Simulation summary

Ge3Si (P3m1), +6.75% shear strain between [0001] and [11-20]
functional: GFN1-xTB (tight binding)
min. optical phonon freq. at Γ (imag. as negative): 54.15 1/cm

ordered Sn0.5Si0.25Ge0.25Se2 (Imm2, #44)
functional: PBE
DOS near E_F (about ±0.4 eV): 0.441 states/eV per atom

ordered Sc0.5Ga0.5N (P3m1, #156)
functional: WC
effective mass of electrons: 0.21 m0

CuPt-ordered In0.5Ga0.5P (R3m, #160), ε_[0001] = +1.5%, uniaxial
functional: revPBE+D3(BJ)
min. optical phonon freq. at Γ (imag. as negative): 60.15 1/cm

24R-SiC (R3m)
functional: PBE
lattice parameter along the a axis: 3.094 Å
length of lattice vector c: 60.70 Å
ρ: 3.175 g/cm^3
average nearest-neighbor distance: 1.895 Å
shortest interatomic distance involving Si: 1.894 Å
experimental value: a = 3.073, c = 52.78 Å (21R, 300 K); SiC (moissanite, P63mc): density = 3.22 g/cm³ (synthetic)

NiFe2 (Fm-3m)
functional: PBEsol
min. optical phonon freq. at Γ (imag. as negative): 199.3 1/cm

NbAg intermetallic (R-3m, #166)
functional: LDA (VWN)
DOS near E_F (about ±0.2 eV): 0.860 states/eV per atom
mean magnitude of the group velocity on the Fermi surface: 5.562 10⁵ m/s

ordered NiIn1.5Al0.5 (Cmmm, #65)
functional: PET-OMat-S (machine-learned potential)
remark: without LO-TO splitting
highest optical phonon frequency at Γ: 248 1/cm

NbWSe4 (niobium tungsten selenide) (P-3m1, #164), ε_biax = -2.4% in the (0001) plane
functional: r2SCAN+D3(BJ)
lattice parameter along the a axis: 3.294 Å
length of lattice vector c: 26.10 Å
ρ: 8.022 g/cm^3
average nearest-neighbor distance: 2.546 Å
minimum distance from Nb to its nearest neighbors: 2.564 Å
d_max from Nb to its first coordination shell: 2.564 Å

lead metaantimonate (R3, #146)
functional: SevenNet-l3i5 (machine-learned potential)
volume per atom: 15.2 A^3/atom
experimental value: PbSb2O6 (P-31m): volume = 14.49 Å³/atom (diffraction)

SrCd2S3 (strontium cadmium sulfide) (Cmmm, #65)
functional: PBE
calculated energy band gap: 0.00 eV

Ti4CN3 (Cmmm, #65), ε_biax = -1% in the (001) plane
functional: r²SCAN
DOS near E_F (about ±0.2 eV): 0.354 states/eV per atom
strain energy: 4.043 meV/atom
average in-plane stress (tensile positive): -6.439 GPa

ordered Ba0.5Sr0.5TiO3 (Amm2, #38), with the lattice vectors of BaSrHf2O6
functional: PBEsol
calculated energy band gap: 2.37 eV
experimental value: Ba0.5Sr0.5TiO3 (alloy, Pm-3m): optical gap = 3.2 eV (film, spin-coated at 8000 rpm on Si(100), annealed 850 C, reflectance Tauc plot)

Zr3MoC4 (zirconium molybdenum carbide) (C2/m, #12), ε_[001] = +4.5%, uniaxial
functional: PBE
volume per atom: 12.6 A^3/atom

chalcostibite-type copper antimony diselenide, ε_biax = -1% in the (010) plane
functional: PBE
lattice parameter along the a axis: 6.400 Å
unit cell dimension b: 4.074 Å
length of lattice vector c: 14.88 Å
ρ: 5.876 g/cm^3
average nearest-neighbor distance: 2.471 Å
minimum distance from Cu to its nearest neighbors: 2.407 Å

In4P3As (Cm)
functional: GFN1-xTB (tight binding)
remark: without LO-TO splitting
highest optical phonon frequency at Γ: 342 1/cm